At the PET-OMat-S (machine-learned potential) level, La$_{2}$Ag$_{2}$SiGa (P3m1, No. 156) shows a mean atomic volume of 24 Å^3/atom.

At the DFT (PBEsol) level, GaO (P63mc) shows a mean atomic volume of 13 Å^3/atom.

At the DFT (PBEsol) level, YInOSe2 (P4/nmm) shows a mean atomic volume of 21 Å^3/atom.

When unstrained TiO (Fm-3m) is measured, the volume is 9.89 Å³/atom (diffraction). At the GFN1-xTB (tight binding) level, epsilon-titanium monoxide (-2.4% biaxial strain in the (10-10) plane) shows a mean atomic volume of 10 Å^3/atom.

As measured, Sr2MgMoO6 (P-1) has a volume of 12.29 Å³/atom (diffraction). At the SevenNet-0 (machine-learned potential) level, strontium magnesium molybdate (I4/m, No. 87) shows a mean atomic volume of 13 Å^3/atom.

At the rVV10 level, LuInSe$_{2}$ (R3m, No. 160) shows a mean atomic volume of 28 Å^3/atom.

At the PET-MAD-S 1.6 (machine-learned potential) level, Zr$_{2}$GaC (R$\bar{3}$m, No. 166) shows a mean atomic volume of 17 Å^3/atom.

At the r2SCAN+D4 level, MgZnS$_{2}$ (Pna2$_{1}$, No. 33) shows a mean atomic volume of 21 Å^3/atom.

According to DFT (r2SCAN), wolframite-type gallium tantalate (P2/c, No. 13) (+0.5% uniaxial strain along [100]) has a mean atomic volume of 11 Å^3/atom.

At the hybrid DFT (HSE06) level, SrRhCoAs$_{2}$ (I$\bar{4}$m2, No. 119) shows a mean atomic volume of 19 Å^3/atom.

According to PET-OMat-S (machine-learned potential), Ga2AlPAs2 (P3m1) has a mean atomic volume of 23 Å^3/atom.

According to DFT (r2SCAN), Cs2Cd2SnTe4 (C2/m) (-2% uniaxial strain along [100]) has a mean atomic volume of 38 Å^3/atom.